First-principles data

According to RS-DDH, Si3GeC6 in Cm (-1.5% biaxial strain in the (100) plane) has a calculated min. direct gap of 1.853 eV.
At the DFT (LDA) level, In4 S1 Se2 Te1 in Cm (-1.5% biaxial strain in the (100) plane) shows a calculated min. direct gap of 0.447 eV.
According to DFT (PBEsol), Ba1 Cu2 Se2 Si1 Te2 in C2 has a calculated min. direct gap of 1.101 eV.
According to hybrid DFT (HSE06), Ba1 Mg1 O2 in P4/nmm has a calculated min. direct gap of 4.226 eV.
According to vdW-DF2, Cs1 H2 N1 in Cm has a calculated min. direct gap of 1.624 eV.
According to HSE12, Sc3InN4 in Pmmm (+2.4% biaxial strain in the (010) plane, other dimensions held) has a calculated min. direct gap of 2.159 eV.
At the DFT (LDA) level, CuAu-ordered copper aluminium diselenide shows a calculated min. direct gap of 1.013 eV. As measured, CuAlSe2 (I-42d) has a band gap of 2.67 eV (295 K).
According to B3LYP+SOC, calcium pyrotantalate in Fd-3m (-4.5% uniaxial strain along [111]) has a calculated min. direct gap of 3.920 eV, a strain-induced change in total energy of 24.19 meV per atom and a uniaxial tensile stress (negative in compression) of -13.04 GPa.
According to DFT (r2SCAN), Ge1 Sn4 Te5 in I4 has a calculated min. direct gap of 0.659 eV.
At the HSE06+D3 level, bromine chloride in Cmcm (-0.5% biaxial strain in the (100) plane) shows a calculated min. direct gap of 3.353 eV.
According to r2SCAN50+SOC, Rb1 S2 Y1 in P6_3/mmc (+2.25% biaxial strain in the (10-10) plane, other dimensions held) has a calculated min. direct gap of 6.612 eV, a strain-induced change in total energy of 9.370 meV per atom and an average in-plane normal stress (+ tensile, − compressive) of 2.342 GPa.
At the hybrid DFT (HSE06) level, Ga1 N4 Sc3 in Pmmm (+2.4% biaxial strain in the (010) plane) shows a calculated min. direct gap of 1.597 eV.
At the BEEF-vdW level, AlInWO6 in P312 (+2% biaxial strain in the (10-10) plane) shows a calculated min. direct gap of 2.324 eV.
At the GLLB-SC level, wurtzite gallium(III) phosphide (+3.6% biaxial strain in the (10-10) plane) shows a calculated min. direct gap of 1.970 eV. Measurements on GaP (P63mc) find a band gap of 2.19 eV (nanostructure, film, 10 K, photoluminescence excitation).
At the WC level, NaICl in P1 shows a calculated min. direct gap of 1.648 eV.
According to DD-r2SCANH, ZnSiN2 in R3m has a calculated min. direct gap of 2.389 eV.
At the LAK level, Cu1 O1 Te1 Y1 in P4/nmm (on the lattice of LaCuOTe) shows a calculated min. direct gap of 1.879 eV.
According to r2SCANh, C2 Si1 Ti1 in R3m has a calculated min. direct gap of 2.224 eV.
At the hybrid DFT (HSE06) level, Cd1 Mg1 O5 Zn3 in Imm2 shows a calculated min. direct gap of 2.236 eV and a hole conductivity effective mass (directional harmonic mean) of 0.844 m0.
At the DD-r2SCANH level, C1 N2 Si1 in Pmn2_1 shows a calculated min. direct gap of 4.168 eV.
According to hybrid DFT (HSE06), cesium auride in Fm-3m has a calculated min. direct gap of 2.659 eV.
According to hybrid DFT (HSE06), 4H-ZnS in P63mc (+1% uniaxial strain along [0001], other dimensions held) has a calculated min. direct gap of 3.224 eV, a strain-induced change in total energy of 1.451 meV per atom and a uniaxial tensile stress (negative in compression) of 1.033 GPa. Experimentally, unstrained ZnS (4H, P63mc) has a band gap of 3.85 eV.
At the evGW@r2SCAN level, Mg3 O4 Zn1 in Cmmm (+1% biaxial strain in the (001) plane) shows a calculated min. direct gap of 6.900 eV.
According to DD-RSH-CAM, CsYSnCl6 in P312 has a calculated min. direct gap of 6.593 eV.
According to DD-r2SCANH, A-type yttria in P-3m1 has a calculated min. direct gap of 7.130 eV. In the lab, Y2O3 (cubic, Ia-3) shows a band gap of 5.6 eV.
According to LDA (VWN), LaBiO2Se in P21/m (+3% uniaxial strain along [001]) has a calculated min. direct gap of 2.200 eV.
According to evGW0@r2SCAN, AgCaAsS4 in I-4 has a calculated min. direct gap of 3.551 eV.
According to hybrid DFT (HSE06), Ba4SSe3 in Cmmm (+2.4% biaxial strain in the (100) plane, other dimensions held) has a calculated min. direct gap of 2.921 eV.
At the GFN1-xTB (tight binding) level, Si9 Sn1 in I-4 shows a calculated min. direct gap of 0.842 eV.
According to hybrid DFT (HSE06), Zn4SSeTe2 in P3m1 has a calculated min. direct gap of 1.350 eV and a hole conductivity effective mass (directional harmonic mean) of 0.310 m0.
At the DFT (PBEsol) level, Al2O3 in R3m (+1.5% biaxial strain in the (0001) plane) shows a calculated min. direct gap of 3.709 eV. Experiment gives unstrained Al2O3 (sapphire, R-3c) a band gap of 9.0 eV (300 K).
At the hybrid DFT (HSE06) level, ScInGaN3 in P3m1 (at 12 GPa) shows a calculated min. direct gap of 3.284 eV.